DFT results

[rVV10] AlAs5Ga2In2 (I-4m2) (remark: doubtful: it includes the strain energy of another functional's geometry): formation energy = -0.28 eV atom⁻¹
[WC] bismuth oxyselenide (Bi2O2Se) (I4/mmm), (100) plane strained biaxially by +3%, remaining dimensions unchanged (remark: doubtful: the gap is so narrow that the bands may be crossed or inverted): theoretical minimum direct band gap = 0.965 eV
[PBEsol+DMFT] Ag2RuSc3 (P4/mmm): largest paramagnetic-state d-shell local moment at long times = 0.019 μ_B, largest instantaneous d-shell magnetic moment = 1.434 μ_B, mass enhancement factor = 1.011
[LDA] Li2SrSnTe2Se2 (Fmm2): formation energy = -0.99 eV atom⁻¹
[r2SCAN] AuInPd4 (P3m1), at the lattice parameters of AuAg4In: intrinsic resistivity at 300 K = 33.8 μΩ cm
[MS0] CaCu2Zr (P4/mmm) (remark: doubtful): ⟨vF⟩ = 3.127 10⁵ m/s
[PBEsol] Hf2NSe (P63/mmc): N(E) within ~0.2 eV of EF = 0.405 states/eV per atom, Hill shear modulus = 93.22 GPa, Hill-averaged Young's modulus = 238.0 GPa, elastic stiffness coefficient c11 = 270.5 GPa, elastic stiffness coefficient c12 = 107.6 GPa, elastic stiffness coefficient c13 = 137.1 GPa
[vdW-DF-cx] LaYGeMoO8 (I-4) (remark: doubtful): effective mass of electrons = 2.65 m_e
[HSE06] AlGaN2 (P4/nmm), sheared by +4.5% between the [110] and [001] axes: theoretical minimum direct band gap = 3.409 eV
[rMS-RPBEl] CrFe2Pd2 (Fmmm) (remark: doubtful: the cell and its end members may not have kept one structure): excess enthalpy over a mechanical mixture of I4/mmm Cr3Pd2 and I4/mmm Fe3Pd2 = 45.79 meV atom⁻¹
[N12-SX] chalcopyrite copper indium sulfide, biaxially strained by +1% in the (001) plane: volume per atom = 21.5 Å³ per atom [experiment: unstrained CuInS2 (I-42d): volume 21.20 Å³/atom (diffraction)]
[AK13] In2N3Sc (Cmc21): harmonic average of the effective mass of holes over crystal directions = 0.863 m_e
[HSE06] AlAs6Ga2In3 (P3m1): theoretical minimum direct band gap = 0.740 eV
[DD-r²SCANH] SrMoS4 (I41/a): theoretical energy band gap = 1.87 eV
[HISS] Cd2CuGaS4 (I-4), at the lattice parameters of CuHg2GaS4: theoretical minimum direct band gap = 2.440 eV
[LDA] K2LiScI2Br4 (I4/m): theoretical minimum direct band gap = 2.720 eV
[PET-OMat-S (machine-learned potential)] In2Ga2AsBi3 (Pmm2): volume per atom = 34.2 Å³ per atom
[PET-MAD-S 1.6 (machine-learned potential)] AsGaIn3Sb3 (R3m): Hill shear modulus = 23.01 GPa, Hill-averaged Young's modulus = 59.25 GPa, elastic stiffness coefficient c11 = 81.14 GPa, elastic stiffness coefficient c12 = 30.42 GPa, elastic stiffness coefficient c13 = 26.82 GPa, elastic stiffness coefficient c33 = 88.02 GPa
[PBEsol+D3(BJ)] barium triselenide (BaSe3) (Aea2): formation energy = -1.06 eV atom⁻¹
[MACE-MPA-0 (machine-learned potential)] K2Se4TaTl (I-42m): elastic stiffness coefficient c11 = 32.38 GPa, elastic stiffness coefficient c12 = 7.91 GPa, elastic stiffness coefficient c13 = 6.60 GPa, elastic stiffness coefficient c33 = 33.89 GPa, elastic stiffness coefficient c44 = -3.52 GPa
[vdW-DF2] WMo2 (Fmmm), on the lattice of NbMo2 (remark: without LO-TO splitting): maximum zone-center phonon frequency (no LO-TO splitting) = 203 cm^-1
[r2SCAN] HgS4SeZn4 (R3m): density ρ = 5.221 g cm⁻³, mean nearest-neighbour distance = 2.366 angstrom, lattice constant a = 3.890 angstrom, lattice parameter c = 48.74 angstrom, avg. NN distance at the Hg site (4 neighbors) = 2.586 angstrom
[PBEsol] MgH4O2I2 (C2/m): harmonic average of the effective mass of holes over crystal directions = 0.938 m_e
[PBEsol] zinc-blende beryllium sulfide (F-43m), ε_[110] = +1%, uniaxial: E_strain = 0.708 meV atom⁻¹, uniaxial tensile stress (negative in compression) = 1.637 GPa
[LDA] BiLi2Rb4Sb (Amm2): volume per atom = 36.8 Å³ per atom
[r2SCAN] LiRh (P-6m2): intrinsic resistivity at 300 K = 9.4 μΩ cm
[r²SCAN+rVV10] CoI6Pb2 (C2/m): magnetic moment = 0.33 μ_B/atom
[LDA] SSnTe (C2/m), biaxially strained by -0.8% in the (100) plane: volume per atom = 26.8 Å³ per atom
[PBEsol] ScRhZn2Cd2 (Imm2) (remark: doubtful: the cell and its end members may not have kept one structure): excess enthalpy over a mechanical mixture of F-43m ScRhZn4 and F-43m ScRhCd4 = 47.10 meV atom⁻¹
[PBEsol] Al2CuPt3 (P3m1), biaxially strained by +1.2% in the (0001) plane: volume per atom = 14.7 Å³ per atom
[HSE06] AlAuHf (P-6m2): N(E) within ~0.2 eV of EF = 0.364 states/eV per atom, ⟨vF⟩ = 6.705 10⁵ m/s, Hill shear modulus = 76.02 GPa, Hill-averaged Young's modulus = 193.6 GPa, elastic stiffness coefficient c11 = 265.2 GPa, elastic stiffness coefficient c12 = 103.4 GPa
[PBEsol] Ta4VW (P4/mmm): (ρλ)_ab = 4.645 10⁻¹⁶ Ω m², ρλ figure of merit for c-axis transport = 10.37 10⁻¹⁶ Ω m², VRH Poisson's ratio = 0.365, speed of sound (longitudinal, polycrystalline) = 4.370 km/s, vt (polycrystal) = 2.013 km/s, Debye temperature ΘD from the average sound velocity = 264.9 K